{"formula": "PbFe2OS2", "sg": "Pmmn", "case": "on the lattice of BaFe2OS2", "xc": "LDA", "magnetic moment [μB per atom]": 1.1}
{"formula": "GdPd3", "sg": "Pm-3m, cubic", "case": "+1.6% biaxial strain in the (110) plane, other dimensions held", "xc": "PBEsol", "calculated energy gap [eV]": 0.0}
{"formula": "LaScB2S6", "sg": "R-3, rhombohedral", "xc": "revTPSS", "volume [Å³ per atom]": 22}
{"formula": "Hf2SnO6", "sg": "P-3m1, trigonal", "xc": "r²SCAN", "CBM effective mass [m₀]": 0.63}
{"formula": "GaAl2P3", "sg": "I-4m2, tetragonal", "case": "-2% biaxial strain in the (100) plane", "xc": "rSCAN", "hole conductivity effective mass (directional harmonic mean) [m₀]": 0.336, "energy relative to the unstrained structure [meV per atom]": 10.20, "mean in-plane stress (negative in compression) [GPa]": -3.971}
{"formula": "SnMgS2", "sg": "P-6m2, hexagonal", "xc": "rev-vdW-DF2", "D_calc [g/cm3]": 2.881, "mean NN distance [Å]": 2.498, "lattice constant a [Å]": 4.006, "cell length c [Å]": 17.18, "average nearest-neighbor distance at the 3-coordinate Mg site [Å]": 2.318}
{"formula": "Zn2Hg2Se3Te", "sg": "Pm, monoclinic", "xc": "PBE", "remark": "doubtful: it includes the strain energy of another functional's geometry", "ΔEf [eV/atom]": -0.4}
{"formula": "ScCu2InO4", "sg": "C2/m, monoclinic", "xc": "PBEsol", "Hill-averaged shear modulus GH [GPa]": 39.31, "modulus of elasticity (Hill average) [GPa]": 107.8, "Poisson's ratio (Voigt–Reuss–Hill average)": 0.371, "longitudinal acoustic velocity (polycrystalline average) [km/s]": 5.886, "transverse wave speed cT in a polycrystalline solid [km/s]": 2.662}
{"formula": "Cu2TlS2", "sg": "I4/mmm, tetragonal", "xc": "LDA", "volume [Å³ per atom]": 18, "experimental value": "volume 19.09 Å³/atom (diffraction)"}
{"formula": "MnNi2O3", "sg": "P-3m1, trigonal", "case": "on the lattice of CuNi2O3", "xc": "PBE", "magnetic moment [μB per atom]": 1.2}
{"formula": "Hf3TiO8", "sg": "Immm", "xc": "PBEsol", "hole conductivity effective mass (directional harmonic mean) [m₀]": 1.965}
{"formula": "CdBrI", "case": "sheet, +1.6% biaxial strain in its plane", "xc": "PBE0@PBE", "remark": "doubtful", "E_vac − E_VBM [eV]": 7.6}
{"formula": "Al8Te2Se3S3", "sg": "Cm, monoclinic", "case": "-2.25% biaxial strain in the (100) plane, other dimensions held", "xc": "PBE0@PBE", "calculated minimum direct energy gap [eV]": 2.234}
{"formula": "TiTa4VC4", "sg": "C2/m, monoclinic", "case": "-1% biaxial strain in the (001) plane", "xc": "PBEsol", "volume [Å³ per atom]": 12}
{"formula": "GaN", "case": "-2% biaxial strain in the (0001) plane", "xc": "PBEsol", "lattice constant a [Å]": 3.118, "cell length c [Å]": 5.234, "D_calc [g/cm3]": 6.311, "mean NN distance [Å]": 1.922, "shortest bond length from Ga to its first coordination sphere [Å]": 1.922, "longest Ga–neighbour distance in the first coordination sphere [Å]": 1.944, "experimental value": "unstrained GaN (P63mc): density 6.15 g/cm³ (298 K); unstrained GaN (hexagonal, P63mc): a = 3.18, c = 5.166 Å"}
{"formula": "InH2F", "sg": "P4/mmm, tetragonal", "xc": "PBEsol", "frequency of the lowest Γ-point optical mode (negative values denote imaginary frequencies) [1/cm]": 70.87}